First-principles data

With HSE06+D3(BJ), we obtain for the (11-20) surface of wurtzite ZnSe (P63mc) (11.9 Å film) a calculated minimum direct band gap of 3.052 eV. As measured, bulk ZnSe (wurtzite, P63mc) has a band gap of 2.8 eV (0 K, direct).

Calculations on KNaNb2O6 (R3) with SevenNet-0+D3(BJ) (machine-learned potential) yield a bulk elastic modulus of 70 GPa. Experiment gives KNaNb2O6 (alloy, Amm2) a bulk modulus of 120.3 GPa (98% dense, resonant ultrasound spectroscopy).

With HSE06@PBE, we obtain for the (11-20) surface of wurtzite AlSb (P63mc) (6.5 Å film) a calculated minimum direct band gap of 1.571 eV. Experimentally, AlSb (F-43m) has a smallest direct gap of 2.22 eV (single crystal, 300 K, p-type, electroreflectance).

Calculations on the (1 0 0) tetragonal Sr2TiSnO6 surface (I4/m, tetragonal) (thickness t = 5.5 Å) with DFT-LDA yield an EA of 2.70 eV.

With vdW-DF-cx, we obtain for the (0 1 0) orthorhombic PtPdSi2 surface (Pmc21, orthorhombic) (thickness t = 12.1 Å) (remark: doubtful: it includes the strain energy of another functional's geometry) a surface energy σ of 2.39 J/m².

With PW91, we obtain for tetragonal Mn2CoNi (P4/mmm, tetragonal) (remark: doubtful: it includes the strain energy of another functional's geometry) a formation energy of -0.06 eV per atom.

Calculations on a sheet of InGaS2 (R3m) (1 layer) with SCAN (remark: doubtful: it includes the strain energy of another functional's geometry) yield a formation energy of -0.70 eV per atom.

With AM05, we obtain for the (11-20) rhombohedral Ti2Pt2GeSi surface (R3m, rhombohedral) (thickness t = 8.3 Å) (remark: doubtful: it includes the strain energy of another functional's geometry) a surface energy σ of 2.25 J/m².

With DFT (PBEsol), we obtain for monoclinic In2SiGeO7 (Cm, monoclinic) an effective mass of electrons of 0.27 mₑ.

Calculations on the (11-20) surface of CdZnS2 (R3m) (8.0 Å film) with DFT-LDA yield an EA of 4.50 eV.

Calculations on the (11-20) trigonal Si3GeSn2 surface (P3m1, trigonal) (film thickness: 4.2 Å, termination: H) with HSE06 hybrid DFT yield an EA of 2.80 eV.

With DFT (PBE), we obtain for Zr substituting for Ti in TiSi (Cmmm) (1 in 16) a density of states within about 0.4 eV of the Fermi energy of 0.588 states/eV per atom.

With MACE-MPA-0+D3(BJ) (machine-learned potential), we obtain for the (10-10) trigonal Mg5ZnO6 surface (P31m, trigonal) (thickness t = 9.9 Å) a surface energy σ of 1.70 J/m².

Calculations on the V_Ge^{0} defect (site 1 of 2) in monoclinic GeSi2N4 (Pm, monoclinic) (28 atoms per supercell, pure elements as reference) with PET-OMat-S (machine-learned potential) yield an energy of formation of 8.54 eV.

Calculations on the Ga_Sn defect in orthorhombic SnGeSi2O8 (Immm, orthorhombic) (1/4 substitution) with PET-OMat-S (machine-learned potential) yield a substitution energy E_sub of 0.06 eV.

With PBE+D3(BJ), we obtain for the V_Mo^{0} defect (site 3 of 3) in trigonal WMo3S6Se2 (P3m1, trigonal) (36 atoms per supercell, pure elements as reference) an energy of formation of 5.72 eV.